Computed values

crystal  space group  case  functional  remark  result  experiment
monoclinic intermetallic NiAg<sub>5</sub>In<sub>4</sub>  C2/m  -  PET-OMat-S (machine-learned potential)  -  lowest optical phonon at the zone centre (negative if imaginary) 29.41 cm⁻¹  -
cubic intermetallic Nb<sub>2</sub>MoAl  Fm-3m  -  PET-OMat-S (machine-learned potential)  -  lowest optical phonon at the zone centre (negative if imaginary) 127.2 cm⁻¹  -
trigonal NaInTiF<sub>6</sub> (sodium indium titanium fluoride)  P312  -  DFT (PBEsol)  -  lowest optical phonon at the zone centre (negative if imaginary) 44.92 cm⁻¹; mean electronic relative permittivity 2.806; long-wavelength refractive index (mean over directions) 1.675  -
IrNiCu3Al5  P4mm  -  r2SCAN meta-GGA  -  lowest optical phonon at the zone centre (negative if imaginary) 74.62 cm⁻¹  -
cubic perovskite BZO  -  ε<sub>biax</sub> = -1% in the (110) plane  DFT (PBEsol)  -  lowest optical phonon at the zone centre (negative if imaginary) 82.05 cm⁻¹; mean electronic relative permittivity 4.935; long-wavelength refractive index (mean over directions) 2.221  unstrained BaZrO3 (Pm-3m): electronic permittivity 4
C8H20AsLiO4  C2/c  at 12 GPa  r2SCAN+D3(BJ)  -  lowest optical phonon at the zone centre (negative if imaginary) 45.68 cm⁻¹  -
orthorhombic CO<sub>2</sub> (carbon dioxide)  Pnma  under 4 GPa  DFT-LDA  -  lowest optical phonon at the zone centre (negative if imaginary) 69.74 cm⁻¹  -
tetragonal ordered Ti<sub>3</sub>Sc<sub>0.5</sub>In<sub>0.5</sub>N  P4/mmm  -  PET-OMAD-S (machine-learned potential)  -  lowest optical phonon at the zone centre (negative if imaginary) 134.8 cm⁻¹  -
tetragonal TiTe<sub>3</sub> (titanium tritelluride)  P4/mmm  -  DFT (PBEsol)  -  lowest optical phonon at the zone centre (negative if imaginary) 48.76 cm⁻¹  -
ScZr4TiSi4  P4/m  -  PET-OMat-S (machine-learned potential)  -  lowest optical phonon at the zone centre (negative if imaginary) 119.5 cm⁻¹  -
tetragonal MgMnSe<sub>2</sub> (magnesium manganese selenide)  P-4m2  -  DFT (PBEsol)  -  lowest optical phonon at the zone centre (negative if imaginary) 64.14 cm⁻¹  -
Mo5Ag3  C2/m  -  EAM (force field)  -  lowest optical phonon at the zone centre (negative if imaginary) 99.09 cm⁻¹  -
cubic Sr<sub>2</sub>UCdO<sub>6</sub> (strontium uranium cadmium oxide)  Fm-3m  -  DFT (PBEsol)  -  lowest optical phonon at the zone centre (negative if imaginary) -206.2 cm⁻¹; mean electronic relative permittivity 4.539; long-wavelength refractive index (mean over directions) 2.130; birefringence (extraordinary less ordinary index) 0.000  -
orthorhombic HgBr<sub>2</sub> (mercury(II) bromide)  Cmc2<sub>1</sub>  under 1.5 GPa  optB88-vdW  doubtful  lowest optical phonon at the zone centre (negative if imaginary) 28.12 cm⁻¹  -
Cs2Rb2KCuBi2  R-3m  -  MACE-MPA-0 (machine-learned potential)  -  lowest optical phonon at the zone centre (negative if imaginary) 23.37 cm⁻¹  -
tetragonal ordered Hf<sub>0.5</sub>Zr<sub>0.5</sub>O<sub>2</sub>  P-4m2  ε<sub>biax</sub> = +1.2% in the (001) plane  DFT (PBEsol)  -  lowest optical phonon at the zone centre (negative if imaginary) 65.68 cm⁻¹; mean electronic relative permittivity 5.381; long-wavelength refractive index (mean over directions) 2.320; birefringence (extraordinary less ordinary index) -0.144  -
trigonal ScTiPbN (scandium titanium lead nitride)  P-3m1  -  HSE06 hybrid DFT  -  lowest optical phonon at the zone centre (negative if imaginary) 44.02 cm⁻¹  -
HfAgGe2  P4/nmm  -  DFT (PBEsol)  -  lowest optical phonon at the zone centre (negative if imaginary) 75.01 cm⁻¹  -
tetragonal intermetallic Mg<sub>5</sub>Ru<sub>4</sub>In  P4/mmm  -  PET-OMat-S (machine-learned potential)  -  lowest optical phonon at the zone centre (negative if imaginary) 48.51 cm⁻¹  -
hexagonal TiO<sub>2</sub> (titania)  P6<sub>3</sub>/mmc  -  DFT (PBEsol)  -  lowest optical phonon at the zone centre (negative if imaginary) 20.13 cm⁻¹; mean electronic relative permittivity 3.209; long-wavelength refractive index (mean over directions) 1.791; birefringence (extraordinary less ordinary index) 0.007  TiO2 (P42/mnm): electronic permittivity 6.34 (average over crystal directions); TiO2 (anatase, I41/amd): refractive index 2.54 (at 550 nm); TiO2 (rutile, P42/mnm): size of the birefringence 0.287 (at 589 nm)
trigonal intermetallic AuCd<sub>2</sub>SnBi  P3m1  -  MACE-MPA-0 (machine-learned potential)  -  lowest optical phonon at the zone centre (negative if imaginary) 54.76 cm⁻¹  -
trigonal intermetallic Cu<sub>5</sub>Co<sub>7</sub>  P3m1  -  PET-OMat-S (machine-learned potential)  -  lowest optical phonon at the zone centre (negative if imaginary) 30.86 cm⁻¹  -
tetragonal Ni<sub>2</sub>FeGaN (nickel iron gallium nitride)  P4/mmm  -  DFT (PBEsol)  -  lowest optical phonon at the zone centre (negative if imaginary) 75.25 cm⁻¹  -
monoclinic PbSnBeSe<sub>3</sub> (lead tin beryllium selenide)  P2<sub>1</sub>/m  -  SevenNet-0 (machine-learned potential)  -  lowest optical phonon at the zone centre (negative if imaginary) 27.71 cm⁻¹  -